Simulation summary

fluorite-type NbH$_{2}$ (Fm$\bar{3}$m), +1.2% uniaxial deformation along [001] by PBEsol => density of states within about 0.2 eV of the Fermi level 0.324 states/eV per atom, mean Fermi velocity 5.514 10⁵ m/s, Drude plasma energy (mean over directions) 6.012 eV, Drude plasma energy (in the basal plane) 5.923 eV, Drude plasma energy (along c) 6.185 eV, resistivity times mean free path, ρλ (mean over directions) 8.100 10⁻¹⁶ Ω m²
C1 Si1 V1 Zr1 (P4/mmm) by PBEsol => density 5.538 g/cm³, mean distance to the nearest neighbour 2.336 Å, lattice constant a 3.304 Å, lattice constant c 5.007 Å, mean distance from the V site to its 6 nearest neighbours 2.392 Å
In1 P1, -2% uniaxial deformation along [111] by PET-OMat-S+D3(BJ) (machine-learned potential) => energy relative to the unstrained cell 3.352 meV/atom, uniaxial stress, positive in tension -2.049 GPa
AlB2-type YB$_{2}$, +1% uniaxial deformation along [11$\bar{2}$0] by PBEsol (remark: without LO-TO splitting) => highest zone-center phonon frequency 629 cm⁻¹
3C-SiC (F-43m), +3% uniaxial strain along [111] by LDA => energy relative to the unstrained cell 14.42 meV/atom, uniaxial stress, positive in tension 15.65 GPa
hcp Lu, P = 0.5 GPa by PBEsol => lattice constant a 3.435 Å, lattice constant c 5.335 Å, density 10.66 g/cm³, mean distance to the nearest neighbour 3.324 Å, shortest distance from Lu to its first shell of neighbours 3.324 Å, longest distance from Lu to its first shell of neighbours 3.435 Å [experiment: Lu (hcp, P63/mmc) at ambient pressure: a = 3.505, c = 5.549 Å (297 K); Lu (hexagonal, P63/mmc) at ambient pressure: density 9.84 g/cm³ (298 K)]
InTe-II by AM05 => volume 29.7 Å³ per atom [experiment: volume 29.22 Å³/atom (diffraction)]
Ge1 S1 Se1 (P3m1), -1.5% uniaxial deformation along [0001] by PBE+D3(BJ) => shear modulus (Hill average) 22.52 GPa, Young's modulus (Hill average) 57.37 GPa, elastic constant C11 125.8 GPa, elastic constant C12 42.23 GPa, elastic constant C13 22.37 GPa, elastic constant C33 35.50 GPa